Simulation summary

Q: What does PBEsol+D3 give for In3GaSe4 (space group P3m1) (+2% biaxial strain in the (0001) plane, other dimensions held) (remark: doubtful: the gap is so narrow that the bands may be crossed or inverted)?
A: The computed band gap is 0.1 eV.

Q: What does HSE06@PBE give for Al6PAs5 (space group P3m1)?
A: The computed smallest direct gap is 2.896 eV.

Q: What does PW91 give for rock-salt PbTe (space group Fm-3m) (+0.5% uniaxial strain along [001])?
A: The volume is 35 Å³/atom.
Experiment gives unstrained PbTe (Fm-3m) a volume of 33.36 Å³/atom (120 K, diffraction).

Q: What does SevenNet-l3i5 (machine-learned potential) give for FeSi-type RuSi?
A: The longitudinal speed of sound in a polycrystal is 5.027 km/s, the transverse speed of sound in a polycrystal is 2.687 km/s and the elastic Debye temperature is 376.2 K.

Q: What does LDA give for a sheet of Sb2Te3 (-0.8% uniaxial strain along a shortest lattice vector)?
A: The electron affinity is 4.3 eV.

Task: estimate the r2SCAN result for AlPO4 (space group I-4).
Answer: mean electron mass 0.56 m_e

Task: estimate the r2SCAN result for Ba2CdGeO5 (space group Pmm2).
Answer: volume 17 Å³/atom

Q: What does PBEsol give for ZrWTe8 (space group P422) (+1.6% strain applied along the [110] axis)?
A: The lattice constant a is 6.518 Å, the lattice constant c is 6.861 Å, the density is 7.385 g/cm³, the mean distance to the nearest neighbour is 2.842 Å, the shortest distance from W to its first shell of neighbours is 2.830 Å and the longest distance from W to its first shell of neighbours is 2.833 Å.